Computed values

## SrMg3SiN4 (I41/a)
BLYP results
heat of formation: -1.03 eV per atom

## GdCd4O(BO3)3 (Cm)
DFT (PBE) results
unit cell dimension a: 8.025 angstrom
lattice parameter b: 15.928 angstrom
c-axis lattice parameter: 3.565 angstrom
∠(a, c): 100.33 °

## X2-Y2SiO5 (C2/c)
HSE06+D3 results
computed E_g^dir: 6.65 eV
observed: optical gap = 6.69 eV (8 K)

## β-Ge3N4 (P63/m)
optB86b-vdW results
heat of formation: -0.15 eV per atom
observed: Ge3N4 (phase not stated): formation enthalpy = -15.1 kcal/mol (298 K)

## cotunnite-type CaH2 (Pnma)
MS2 results
unit cell dimension a: 5.884 angstrom
lattice parameter b: 3.557 angstrom
c-axis lattice parameter: 6.757 angstrom
observed: a = 5.97, b = 3.602, c = 6.834 Å (150 K, diffraction, on the paper's own axes)

## potassium silver indium selenide K2AgIn3Se6 (C2/c)
SCAN results
unit cell dimension a: 11.744 angstrom
lattice parameter b: 11.726 angstrom
c-axis lattice parameter: 21.345 angstrom
∠(a, c): 98.17 °

## half-Heusler TiPtSn
HSE06 hybrid DFT results
computed energy band gap: 1.32 eV

## barium iron selenide BaFe2Se3 (Pnma)
HSEsol results
Fe spin moment: 3.36 μ_B
observed: ordered moment = 2.8 μB (orthorhombic Pnma, powder, for Fe, neutron scattering)

## fluorite ThO2
optB88-vdW results
B_0: 193 GPa
observed: bulk modulus = 195.3 GPa

## B2 CoAl (Pm-3m)
PBE0 results
B_0: 125 GPa
observed: bulk modulus = 162 GPa (CsCl type)

## (NH4)6Sb4(SO4)3F12 (P3)
DFT (PBE) results
remark: it relaxed far from the starting structure; of the electrons alone, at long wavelengths
refr. index: 1.59
n_max − n_min: 0.0162

## EuGa2Se4 (Fddd)
DFT-LDA results
Eu spin moment: 6.78 μ_B